DFT results

Q: What does r2SCAN meta-GGA give for PtIr5Al6 (space group Cmmm)?
A: The ρ is 13.38 g/cm^3, the mean nearest-neighbour distance is 2.598 Å, the unit-cell parameter a is 4.125 Å, the cell length b is 12.38 Å, the lattice constant c is 6.407 Å and the ⟨d⟩ from the Ir site to its 8 NNs is 2.607 Å.

Task: estimate the GGA-PBEsol result for CsGeH (space group P21/m).
Answer: harmonic average of the effective mass of holes over crystal directions 0.902 m0, G_VRH 6.94 GPa, E_VRH 17.74 GPa, Poisson's ratio from the Hill-averaged bulk and shear moduli 0.278 and longitudinal wave velocity of the polycrystalline aggregate 2.300 km/s

Task: estimate the mBJ result for Bi2SO5 (space group P1).
Answer: me* 1.11 m0

Q: What does r2SCAN meta-GGA give for Ta4ZnSnC2 (space group P-6m2)?
A: The atomic volume is 15 Å^3/atom.

Q: What does r2SCAN meta-GGA give for Y4IrNi3 (space group I4/mmm)?
A: The density of states within about 0.4 eV of the Fermi energy is 0.599 states/eV per atom.

Task: estimate the r2SCAN meta-GGA result for D019 WIr3 (+1.6% (11-20) biaxial strain).
Answer: atomic volume 15 Å^3/atom
In the lab, unstrained WIr3 (P63/mmc) shows a volume of 14.35 Å³/atom (diffraction).

Q: What does optB88-vdW give for CaLiSb2 (space group I4/mmm) (remark: doubtful: it includes the strain energy of another functional's geometry)?
A: The heat of formation is -0.7 eV per atom.

Q: What does HISS give for SrSi4O9 (space group C2)?
A: The lowest zone-centre optic mode frequency (negative when imaginary) is 68.48 cm-1.